DFT results

Co5Cu (Cmmm, orthorhombic), +2.25% biaxial strain in the (100) plane, other dimensions held
functional: LDA
net moment: 1.34 μB per atom

In2Zr3 (R-3m, rhombohedral), on the lattice of Ti3In2
functional: PBEsol
calculated band gap: 0.00 eV

CaIr2Ga2 (P4/mbm)
functional: PBEsol
energy of formation: -0.52 eV per atom

GeNi7 (P-6m2, hexagonal), +1.2% biaxial strain in the (0001) plane
functional: rVV10
density of states within about 0.2 eV of the Fermi level: 1.637 states/eV per atom
spin polarisation near the Fermi level: -65.58 %
largest spin moment on one atom: 0.635 μB
energy relative to the unstrained cell: 3.440 meV/atom
mean in-plane stress, positive in tension: 3.708 GPa

N (Immm), at 3 GPa
functional: r2SCANh
calculated band gap: 8.24 eV
experiment: N2 (Pa-3): optical gap 8.5 eV (film, 6 K, VUV absorption)

GeMo2Pd2Si (Pmc21, orthorhombic)
functional: r2SCAN+D3(BJ)-ATM
remark: doubtful: it includes the strain energy of another functional's geometry
energy of formation: -0.26 eV per atom

β-dialuminium titanium pentaoxide (Cmcm, orthorhombic), +2.4% biaxial strain in the (001) plane
functional: TASK
calculated band gap: 3.73 eV

tetragonal calcium titanium trioxide (I4/mcm, tetragonal)
functional: mBJ
calculated band gap: 3.27 eV
experiment: CaTiO3 (perovskite, Pnma): band gap 3.56 eV

N8Si3Sn3 (C2, monoclinic)
functional: PBEsol
calculated smallest direct gap: 1.405 eV

CuInPd2 (Fm-3m, cubic)
functional: BEEF-vdW
volume: 16.2 Å³ per atom

Al2As3B (Imm2, orthorhombic), +0.75% shear strain between [001] and [100]
functional: PBEsol
remark: doubtful
static permittivity: 12.2

Ge2HgS2Te (P-3m1), at 3 GPa
functional: HSE06
remark: doubtful
calculated band gap: 0.31 eV

BiInNiPd3 (P3m1, trigonal)
functional: PET-OMat-S (machine-learned potential)
volume: 17.4 Å³ per atom

InMgSbSn (P4mm, tetragonal), +1.5% uniaxial strain along [001]
functional: r2SCAN
volume: 25.8 Å³ per atom

elemental sulfur (P3221, trigonal), at 1.5 GPa
functional: rev-vdW-DF2
volume: 21.5 Å³ per atom
experiment: S (Fddd) at ambient pressure: volume 25.76 Å³/atom (298 K, diffraction)

VAg3 (P63/mmc)
functional: PBEsol
energy of formation: 0.32 eV per atom